| compound | symmetry | system | method | theoretical energy band gap [eV] | experiment |
|---|---|---|---|---|---|
| Au3In3Zr2 | P-4m2, no. 115 | - | GGA-PBE | 0.00 | - |
| baddeleyite titanium dioxide(001) slab | - | 10.0-Å-thick slab | HSE06+D3(BJ)-ATM | 4.32 | bulk TiO2 (phase not stated): band gap 3.2 eV |
| W | Im-3m | (110) surface, 11.2 Å film | revPBE | 0.00 | bulk W (Im-3m): band gap 0 eV (a metal, no gap) |
| ordered In0.25Ga0.75Sb(11-20) slab | R3m, no. 160 | 11.2-Å-thick slab | PBE0 | 1.61 | bulk In0.25Ga0.75Sb (alloy, F-43m): band gap 0.5 eV (polycrystal, 300 K, electrical and optical) |
| GaN (gallium nitride) | - | (110) slab, ca. 10 Å thick, outermost gallium exchanged for indium | HSE06@PBE | 1.16 | - |
| ordered Sn0.5Si0.5O2(100) slab | P-42_1m, no. 113 | 8.9-Å-thick slab | GGA-PBEsol | 1.89 | - |
| r-BN | R3m | - | non-SCC DFTB+LJ (tight binding) | 3.94 | optical gap 5.95 eV (3-layer polytype, 8 K, micro-photoluminescence) |
| ordered Ga0.8Al0.2P(100) slab | Imm2, no. 44 | 3.9-Å-thick slab | PBE0@PBE | 3.40 | - |
| CoGeIrSi | - | (100) slab, thickness ≈ 14 Å, indices referred to the ordered cell, Ta substituted for the outermost Ge | GGA-PBE | 0.00 | - |
| LiI (lithium iodide) | Fm-3m, no. 225 | (110) slab, 6.4-Å-thick slab | HSE06@PBE | 4.08 | bulk LiI (NaCl structure, Fm-3m): band gap 6.1 eV |
| diamond (carbon) | - | - | r²SCAN | 4.34 | band gap 5.48 eV (diamond, 0 K) |
| O6Sr2TeZn | Fm-3m, no. 225 | - | HSE06@PBE | 3.10 | O6Sr2TeZn (C2/m): band gap 4.14 eV (powder, 298 K, diffuse reflectance) |
| AsGa3In2N4 | P1, no. 1 | - | r²SCAN | 0.59 | - |
| chalcopyrite-type zinc tin phosphide(110) slab | - | 7.9-Å-thick slab | HSE06@PBE | 1.29 | ZnSnP2 (chalcopyrite, I-42d): band gap 1.45 eV (300 K, direct, undoped) |
| Ta2O5 (tantalum pentoxide) | Pmmn, no. 59 | (010) slab, 19.7-Å-thick slab | PW91 | 0.95 | bulk Ta2O5 (phase not stated): band gap 4.2 eV (300 K) |
| C2K2Pt(11-20) slab | P-3m1, no. 164 | 5.1-Å-thick slab | GGA-PBEsol | 0.84 | - |